DFT results

| Formula | Symmetry | Case | Theory | Result | experimental value |
|---|---|---|---|---|---|
| Y6AlC2Pb | P4/mmm | - | WC | electronic density of states at the Fermi level N(E_F) 0.315 states/eV per atom | - |
| SnHgGa2 | Cm, monoclinic | - | DFT (PBE) | electronic density of states at the Fermi level N(E_F) 0.421 states/eV per atom | - |
| Bi2TiAlO6 | P4/mmm | at 9 GPa | DFT (PBE) | electronic density of states at the Fermi level N(E_F) 0.297 states/eV per atom | - |
| AlB2-type TiB2 | - | - | DFT (PBE) | electronic density of states at the Fermi level N(E_F) 0.142 states/eV per atom; Hill-averaged shear modulus G_H 257.6 GPa; E_VRH 576.9 GPa; elastic stiffness constant C11 649.8 GPa; elastic stiffness constant C12 67.50 GPa; elastic stiffness constant C13 102.1 GPa | shear modulus = 241 GPa (ceramic, ultrasonic velocity), Young's modulus = 510 GPa (fibre, tensile), C11 = 690 GPa (single crystal), C12 = 56.5 GPa (single crystal, 300 K, rectangular parallelepiped resonance), C13 = 93 GPa (single crystal, dynamic resonance) |
| TiGe | P4/nmm, tetragonal | using the TiCu cell parameters | rSCAN | electronic density of states at the Fermi level N(E_F) 0.940 states/eV per atom; mean Fermi velocity ⟨v_F⟩ 3.727 10⁵ m/s | - |
| RuBN2 | P-6m2, hexagonal | using the FeBN2 cell parameters | DFT-LDA | electronic density of states at the Fermi level N(E_F) 0.177 states/eV per atom; mean Fermi velocity ⟨v_F⟩ 7.747 10⁵ m/s | - |
| Cd2SbI | P-6m2 | at 0.5 GPa | PBEsol+SOC | electronic density of states at the Fermi level N(E_F) 0.370 states/eV per atom; mean Fermi velocity ⟨v_F⟩ 6.107 10⁵ m/s | - |
| cubic perovskite RuCaO3 | - | - | DFT (PBE) | electronic density of states at the Fermi level N(E_F) 0.386 states/eV per atom; spin polarization near the Fermi level -9.62 %; Hill-averaged shear modulus G_H 66.68 GPa; E_VRH 176.3 GPa; elastic stiffness constant C11 306.8 GPa; elastic stiffness constant C12 94.01 GPa | - |
| ZnSiPAs | R3m, rhombohedral | biaxially strained by -2% in the (0001) plane | DFT (PBE) | electronic density of states at the Fermi level N(E_F) 0.302 states/eV per atom; mean Fermi velocity ⟨v_F⟩ 4.517 10⁵ m/s; E(ε) − E(0) 7.885 meV atom⁻¹; average in-plane stress (tensile positive) -2.972 GPa | - |
| NbV2C3 | P-3m1, trigonal | - | DFT (PBE) | electronic density of states at the Fermi level N(E_F) 0.507 states/eV per atom | - |
| WTaGeSi3 | P4mm | - | DFT (PBEsol) | electronic density of states at the Fermi level N(E_F) 0.223 states/eV per atom | - |
| InCd | P-6m2, hexagonal | - | PBEsol+D3 | electronic density of states at the Fermi level N(E_F) 0.479 states/eV per atom; mean Fermi velocity ⟨v_F⟩ 12.35 10⁵ m/s | - |